Simulation summary

Crystal & Symmetry & Case & Theory & Remark & Result & measured \\
\hline
Mn$_{3}$Al$_{5}$ & I4/mmm & - & r2SCAN & - & net moment 0.0 μB/atom & - \\
MgBeSi$_{2}$P$_{4}$ & I$\bar{4}$ & - & derived from AMSET without the carriers' screening of phonons (r2SCAN's bands fitted to HSE06's, with spin-orbit coupling), and from the phonons' Boltzmann equation (r2SCAN) & - & peak figure of merit with holes at 900 K for the lattice scaled from 300 K 0.297 & - \\
hexagonal La2O2S & P-3m1 & - & the Bethe-Salpeter equation for an X-ray absorption spectrum (on r2SCAN's bands) & - & cross-section at the first peak of the O K edge by the Bethe-Salpeter equation 1.43 Mb & - \\
CsAgGeF$_{6}$ & P312 & - & HSE06 with spin-orbit coupling & - & calculated band gap 5.0 eV & - \\
BiSc$_{3}$Te$_{3}$ & P2$_{1}$/m & - & r2SCAN+rVV10 & - & bulk modulus 46 GPa & - \\
Zr$_{4}$Pt$_{2}$N & Fd$\bar{3}$m & - & r2SCAN+rVV10, harmonic & - & lowest phonon among the waves that double the cell (negative if imaginary) by r2SCAN 17 cm⁻¹; highest phonon at Γ without the LO shift by r2SCAN 481 cm⁻¹; lowest optical phonon at Γ (negative if imaginary) by r2SCAN 47 cm⁻¹; mean phonon frequency by r2SCAN 193 cm⁻¹; zero-point energy by r2SCAN 35.8 meV per atom; ratio of the lowest phonon gap's upper edge to its lower by r2SCAN with dispersion forces (1 if there is no gap) 1.62 & - \\
Ca2PtN2 & I4/mmm & - & HSE06 with spin-orbit coupling where it matters, averaged at 300 K, over all directions & without spin-orbit coupling & mean hole mass in HSE06 0.62 mₑ & - \\
BaLa$_{2}$O$_{2}$ & I4/mmm & - & r2SCAN, for the best-conducting or the mean polarisation & above a zero of ε1 at 1.59 eV that is too damped to count & energy of the lowest plasmon for the best-conducting or the mean polarisation 11.65 eV & - \\
Y11Ni4Al9 & Cmmm & - & r2SCAN & - & density 4.67 g/cm³; energy above competing phases 7 meV/atom; cohesive energy 4.51 eV/atom; states at Fermi level 0.46 per eV per atom & - \\
Sc$_{2}$RuAl$_{3}$ (21$\bar{3}$0) & P6$_{3}$/mmc & - & r2SCAN & - & work function 3.8 eV & - \\
Fe$_{2}$(C$_{2}$O$_{4}$)(HPO$_{4}$)$_{2}$·4H$_{2}$O & P2$_{1}$/c & - & PBEsol+DMFT at 600 K with no U on the anions, paramagnetic, at long wavelengths & - & long-wave refractive index by DMFT 1.631 & - \\
Mg$_{2}$Al$_{2}$Se$_{3}$S$_{2}$ & P$\bar{3}$m1 & - & PBEsol, with HSE06's band energies & - & weighted hole mobility, the mobility times the density-of-states mass to the power 3/2 27 cm²/(V s); hole mobility in the basal plane 37 cm²/(V s) & - \\
Zn3BeTe4 & P-43m & - & a calculation of effective masses (r2SCAN on HSE06's structure, without spin-orbit coupling) & - & distance from the electrons' edge to the other spin's 0.00 eV; electrons' distance to the next band at their edge 0.00 eV; holes' least distance to the next band, among the states near their edge 0.00 eV; hole mass in the lightest direction 0.54 mₑ; hole mass in the heaviest direction 0.54 mₑ; distance from the holes' edge to the other spin's 0.00 eV & - \\
AgCuHgGeTe$_{4}$ & I$\bar{4}$ & temperature: 150 & r2SCAN+rVV10 & without scattering by electrons & lattice thermal conductivity in its best direction at 150 K by the Boltzmann equation in r2SCAN 3.00 W/(m K); mean lattice thermal conductivity with one isotope of each element at 150 K by the Boltzmann equation in r2SCAN 3.02 W/(m K); lattice thermal conductivity along a at 150 K by the Boltzmann equation in r2SCAN 3.00 W/(m K); lattice thermal conductivity along b at 150 K by the Boltzmann equation in r2SCAN 3.00 W/(m K); lattice thermal conductivity along c at 150 K by the Boltzmann equation in r2SCAN 2.97 W/(m K) & - \\
AgAl$_{3}$As$_{2}$Te$_{2}$ & P$\bar{4}$m2 & - & r2SCAN & - & density 4.64 g/cm³; energy above competing phases 34 meV/atom; cohesive energy 3.49 eV/atom & - \\
TaSbO$_{5}$ & C2/c & - & HSE06 & - & calculated least direct gap 4.82 eV & - \\
InAlTe$_{3}$ & Cc & - & r2SCAN & - & volume 35 Å³/atom & - \\
Bi$_{2}$O$_{2}$Se & I4/mmm & - & r2SCAN & - & energy of formation -1.0 eV/atom & formation enthalpy -437.7 kJ/mol (298 K, temperature dependence of measured decomposition pressure) \\
Zn2HfO4 & C2/m & - & strained cells' stresses (r2SCAN) & - & longitudinal modulus, as AMSET was given it 175 GPa & - \\
Y$_{2}$Sc$_{2}$Ge$_{2}$O & I4/mmm & - & r2SCAN & - & bulk modulus 98 GPa & - \\
SrCuSF & P4/nmm & - & HSE06 & - & calculated least direct gap 2.81 eV; density 4.94 g/cm³; energy above competing phases -20 meV/atom & band gap 3.1 eV \\
Ba2Cu2CoO2S2 & I4/mmm & - & HSE06 & without scattering by spins & lattice thermal conductivity along a at 300 K by the Boltzmann equation in HSE06 2.71 W/(m K); lattice thermal conductivity along b at 300 K by the Boltzmann equation in HSE06 2.71 W/(m K); lattice thermal conductivity along c at 300 K by the Boltzmann equation in HSE06 1.22 W/(m K); mean lattice thermal conductivity with one isotope of each element at 300 K by the Boltzmann equation in HSE06 2.22 W/(m K); lattice thermal conductivity in its best direction at 300 K by the Boltzmann equation in HSE06 2.71 W/(m K) & - \\
ScZrGe$_{4}$ & Amm2 & - & r2SCAN & - & phonon-limited resistivity at 300 K along the best direction 15.01 μΩ cm & - \\
RaSrDy$_{4}$O$_{8}$ & Pmc2$_{1}$ & - & PBE0 & 4f levels left out & calculated band gap 5.8 eV & - \\
Hf$_{2}$Si & I4/mcm & - & r2SCAN & - & mean ε2 of the transitions between bands from 800 to 2500 nm 26.3; mean absorption of a small sphere in water from 700 to 1350 nm 5.2 μm² per μm³; mean absorption of a small sphere in water from 400 to 700 nm 13.2 μm² per μm³ & - \\
LiFe$_{2}$F$_{6}$ & P4$_{2}$nm & - & r2SCAN+U & - & energy of formation -2.7 eV/atom & - \\
Ir$_{2}$InB$_{2}$ & Cmmm & - & r2SCAN & - & spin polarisation of the current, negative for the minority spin 0.00 %; lowest plasma frequency of any direction 4.60 eV; highest plasma frequency of any direction 6.91 eV; resistivity times mean free path 12.0 10⁻¹⁶ Ω m²; resistivity times mean free path, along the best axis 8.6 10⁻¹⁶ Ω m²; resistivity times mean free path, along the worst axis 17.7 10⁻¹⁶ Ω m² & - \\
Cr2Mn3Ga & P-3m1 & (01-12) surface & r2SCAN & - & work function 4.5 eV & - \\
FeCr(PO4)2 & P21/m & - & r2SCAN+U & - & density 3.73 g/cm³; energy above competing phases 17 meV/atom & - \\
BaCrF$_{7}$ & P2$_{1}$/c & - & HSE06 & - & calculated least direct gap 0.22 eV & - \\
NiAl3 & Pnma & - & r2SCAN & - & energy of formation -0.4 eV/atom & formation enthalpy -150.6 kJ/mol (orthorhombic, 298 K) \\
Li$_{2}$TeO$_{4}$ & P4$_{1}$22 & - & r2SCANh & - & calculated band gap 4.3 eV & - \\